Task: estimate the optPBE-vdW result for Ba3Al2GeSi (space group C2/m).
Answer: volume 32.0 Å³ per atom

Task: estimate the hybrid DFT (HSE06) result for the zirconium niobium carbide Zr4NbC4 (space group I4/m).
Answer: density of states within about 0.2 eV of the Fermi level 0.407 states/eV per atom, shear modulus (Hill average) 126.4 GPa, Young's modulus (Hill average) 314.5 GPa, elastic constant C11 399.6 GPa, elastic constant C12 74.91 GPa and elastic constant C13 136.3 GPa

Q: What does MGGAC give for Ag2ZnAsSeS3 (space group Cc)?
A: The density of states within about 0.4 eV of the Fermi level is 0.312 states/eV per atom.

In experiments on SrCrSi4O10 (P4/ncc), the volume is 13.50 Å³/atom (diffraction).
Q: What does hybrid DFT (HSE06) give for gillespite-type SrCrSi4O10?
A: The volume is 13.7 Å³ per atom.

Task: estimate the PET-MAD-S 1.6 (machine-learned potential) result for intermetallic Ta2Au3 (space group I4/mmm).
Answer: shear modulus (Hill average) 57.58 GPa, Young's modulus (Hill average) 154.5 GPa, elastic constant C11 241.5 GPa, elastic constant C12 133.7 GPa, elastic constant C13 126.2 GPa and elastic constant C33 216.5 GPa

Task: estimate the DFT (LDA) result for an ultrathin sheet of SnGeS3 (strained +2% along both in-plane axes).
Answer: ionization potential 5.82 eV

Task: estimate the TASK result for CrN (space group I4/mmm) (-2% uniaxial strain along [100]).
Answer: net moment 0.00 μB per atom

Q: What does SevenNet-l3i5 (machine-learned potential) give for intermetallic IrCo3Ag (space group R3m) (remark: without LO-TO splitting)?
A: The top optical phonon is 306 cm⁻¹.

Q: What does DFT-PBEsol give for CaPdCu (space group Imma)?
A: The volume is 17.3 Å³ per atom.

Q: What does r2SCAN+D3(BJ) give for NaGaSe2 (space group Ibam) (on the lattice of AgGaSe2)?
A: The mean electron mass is 0.36 electron masses.

Q: What does DFT-PBEsol give for the platinum sulfide Pt4S (space group P-421c)?
A: The density of states within about 0.2 eV of the Fermi level is 0.507 states/eV per atom.

Task: estimate the N12-SX result for Nb2Re2S5Te3 (space group P3m1).
Answer: calculated band gap 0.00 eV

Task: estimate the DFT (r2SCAN) result for AgC2N3 (space group Pnma) (+2.4% biaxial strain in the (100) plane) (remark: doubtful).
Answer: hole mass (harmonic mean over directions) 1.264 m_e

Task: estimate the DFT-PBEsol result for Ag2ZnSnS3Te (space group Cm).
Answer: volume 24.1 Å³ per atom

Q: What does MACE-MPA-0 (machine-learned potential) give for intermetallic La2Ni4ZnAl3 (space group P-4m2)?
A: The energy of formation is -0.48 eV per atom.

Task: estimate the DFT-PBEsol result for Rb2K2Zn2SiGe (space group Cm) (Cm-type order, 67% pairs of dissimilar atoms).
Answer: energy of formation -0.05 eV per atom